{"formula": "tetragonal B2NAs", "sg": "P-4m2", "case": "-1% equibiaxial strain in (001)", "xc": "DFT-HSE06", "calculated band gap Eg [eV]": 0.76}
{"formula": "wurtzite AlN", "case": "-2.25% uniaxial deformation along [11-20], cell otherwise fixed", "xc": "DFT-HSE06", "calculated band gap Eg [eV]": 5.81, "experimental value": "unstrained AlN (wurtzite, P63mc): band gap 6.1 eV (0 K)"}
{"formula": "rock-salt SrSe", "sg": "Fm-3m", "case": "+4.5% shear strain between [001] and [110]", "xc": "DFT-PBEsol", "calculated band gap Eg [eV]": 1.93, "experimental value": "unstrained SrSe (NaCl type, Fm-3m): band gap 3.81 eV (single crystal, 2 K, indirect, X conduction band to Gamma valence band)"}
{"formula": "c-BP", "case": "+0.8% [001] uniaxial strain", "xc": "PBE+D3(BJ)", "calculated band gap Eg [eV]": 1.18, "experimental value": "unstrained BP (F-43m): band gap 2.0 eV (300 K)"}
{"formula": "cubic BeTe", "sg": "F-43m", "case": "under an applied pressure of 2 GPa", "xc": "HSEsol", "calculated band gap Eg [eV]": 2.47, "experimental value": "BeTe (F-43m) at ambient pressure: band gap 2.8 eV (indirect)"}
{"formula": "rocksalt MgS", "xc": "DFT-HSE06", "calculated band gap Eg [eV]": 3.83}
{"formula": "trigonal Al2PAs", "sg": "P3m1", "case": "+2.4% equibiaxial strain in (11-20)", "xc": "GW (G0W0 from PBE)", "calculated band gap Eg [eV]": 2.05}
{"formula": "trigonal AlBPSb", "sg": "P3m1", "case": "in the GaBPSb lattice", "xc": "HSE06@PBE", "calculated band gap Eg [eV]": 1.28}
{"formula": "trigonal ZrLi2N2", "sg": "P-3m1", "case": "+1.6% equibiaxial strain in (0001)", "xc": "HSE06@PBE", "calculated band gap Eg [eV]": 3.11}
{"formula": "wurtzite ZnS", "sg": "P63mc", "case": "started as wurtzite", "xc": "HSEsol", "calculated band gap Eg [eV]": 3.39, "experimental value": "band gap 3.91 eV (2H, 2 K, gap at Gamma)"}
{"formula": "K2Te", "sg": "Fm-3m", "case": "at 3 GPa", "xc": "PBE+D4", "calculated band gap Eg [eV]": 2.52}
{"formula": "rhombohedral HfSiC2", "sg": "R3m", "case": "+2.4% equibiaxial strain in (0001)", "xc": "DFT-PBEsol", "calculated band gap Eg [eV]": 1.25}
{"formula": "orthorhombic PdW2B2", "sg": "Immm", "case": "in the W2CoB2 lattice", "xc": "DFT-r2SCAN", "calculated band gap Eg [eV]": 0.00}
{"formula": "rutile SnO2", "sg": "P42/mnm", "xc": "DFT-HSE06", "calculated band gap Eg [eV]": 2.63, "experimental value": "band gap 3.6 eV (n-type)"}
{"formula": "AlB2N3", "sg": "I-4m2", "case": "-0.5% biaxial strain in the (100) plane", "xc": "HSE06@PBE", "calculated band gap Eg [eV]": 4.53}
{"formula": "ScAu2", "sg": "I4/mmm", "xc": "DFT-PBE", "calculated band gap Eg [eV]": 0.00}